Calculated properties

We ran PET-OMat-S+D3(BJ) (machine-learned potential) on monoclinic Be2Si2P3As (space group Pm, monoclinic) (P1 configuration, 50% heteroatomic pairs) and found that its S-wave velocity of the polycrystalline material is 4.529 km/s and its Debye temperature from elastic wave velocities is 583.2 K.
When tetragonal Cs2Lu2Bi2S (space group I4/mmm, tetragonal) is calculated with r2SCAN, the volume per atom is 38.0 Å^3/atom.
When tetragonal PbHg4S5 (space group I4/mmm, tetragonal) (at 1 GPa) is calculated with r2SCAN, the volume per atom is 21.9 Å^3/atom.
When monoclinic MgZn2Cl6 (space group C2/m, monoclinic) ((001) plane strained biaxially by -2.25%, remaining dimensions unchanged) is calculated with r2SCAN, the CBM effective mass is 0.81 m₀.
We ran PBEsol on TiTaRe4 (space group F-43m) and found that its heat of formation is -0.10 eV/atom.
When monoclinic Pb2Cd6Se7S (space group Cm, monoclinic) (with the lattice vectors of Pb2Sn6Se7S) is calculated with HSE06, the calculated band gap Eg is 1.39 eV.
We ran r2SCAN on Nb6AlSb (space group Pm-3) (on the lattice of Nb6AlGa) and found that its mean nearest-neighbour (NN) spacing is 2.607 Å and its average nearest-neighbor distance at the 12-coordinate Sb site is 2.907 Å.
We ran MACE-MPA-0 (machine-learned potential) on tetragonal Na3NbO8 (space group I-42m, tetragonal) (remark: without LO-TO splitting) and found that its highest-frequency Γ mode without LO–TO splitting is 854 cm-1.
When monoclinic C4H6 (space group C2/m, monoclinic) ((001) plane strained biaxially by -0.75%) is calculated with r2SCAN+D3(BJ) (remark: doubtful), the volume per atom is 8.6 Å^3/atom.
We ran PET-OMAD-S (machine-learned potential) on orthorhombic sodium monoxide (Na2O) (space group Pnma, orthorhombic) and found that its volume per atom is 13.3 Å^3/atom. In the lab, Na2O (Fm-3m) shows a volume of 14.25 Å³/atom (diffraction).
We ran r2SCAN on monoclinic ZrSnMoO6 (space group Cm, monoclinic) and found that its mass per unit volume is 6.542 g cm⁻³, its mean nearest-neighbour (NN) spacing is 2.065 Å, its lattice constant a is 15.40 Å, its lattice constant b is 3.291 Å, its lattice parameter c is 4.164 Å and its conventional unit-cell parameter β is 104.9 °.
We ran LDA on trigonal VPt3Se6Te2 (space group P3m1, trigonal) and found that its N(E) within ~0.4 eV of EF is 0.488 states/eV per atom, its spin polarisation near the Fermi level is 44.24 % and its largest local spin magnetic moment μ_spin is 1.548 μ_B.
When monoclinic Ca3Ga4Al2 (space group C2/m, monoclinic) is calculated with MS-PBEl, the N(E) within ~0.2 eV of EF is 0.390 states/eV per atom.
We ran PBEsol on rhombohedral lutetium polonide (LuPo) (space group R-3m, rhombohedral) and found that its Debye temperature from elastic wave velocities is 161.9 K.
When WSnO4 (space group Pnna) (+1.2% shear strain between [010] and [001]) is calculated with MACE-MPA-0+D3(BJ) (machine-learned potential), the E_strain is 0.259 meV per atom and the tangential stress is 0.484 GPa.
We ran PET-OMat-S (machine-learned potential) on trigonal In6P3AsSb2 (space group P3m1, trigonal) (remark: without LO-TO splitting) and found that its highest-frequency Γ mode without LO–TO splitting is 295 cm-1.